cubic SiB6: calculated and measured properties

### Volume
| source | value | notes |
|---|---|---|
| B3LYP | 10.12 Å³/atom | calculated |
| r2SCAN+D4 | 9.97 Å³/atom | calculated |
| hybrid DFT (HSE06) | 9.947 Å³/atom | calculated |
| revPBE | 10.22 Å³/atom | calculated |
| revTPSS | 9.96 Å³/atom | calculated |
| SCAN | 9.96 Å³/atom | calculated |
| DFT (LDA) | 9.72 Å³/atom | calculated |
| BEEF-vdW | 10.13 Å³/atom | calculated |
| DFT-PBEsol | 9.937 Å³/atom | calculated |
| rev-vdW-DF2 | 10.06 Å³/atom | calculated |
| PBE0 | 9.94 Å³/atom | calculated |
| vdW-DF3-opt2 | 10.02 Å³/atom | calculated |
| DFT-PBE | 10.08 Å³/atom | calculated |
| PET-MAD-S 1.6 (machine-learned potential) | 9.907 Å³/atom | calculated |
| experiment | 10.06 Å³/atom | diffraction |

### Lattice constant a
| source | value | notes |
|---|---|---|
| optB86b-vdW | 4.134 Å | calculated |
| r2SCANh | 4.122 Å | calculated |
| DFT-PBE | 4.133 Å | calculated |
| optB88-vdW | 4.139 Å | calculated |
| PBE0 | 4.113 Å | calculated |
| revTPSS | 4.116 Å | calculated |
| r2SCAN0 | 4.112 Å | calculated |
| DFT (r2SCAN) | 4.13 Å | calculated |
| DFT-PBEsol | 4.112 Å | calculated |
| LAK | 4.148 Å | calculated |
| rVV10 | 4.145 Å | calculated |
| DFT (LDA) | 4.082 Å | calculated |
| revPBE | 4.152 Å | calculated |
| hybrid DFT (HSE06) | 4.114 Å | calculated |
| experiment | 4.13 Å | diffraction |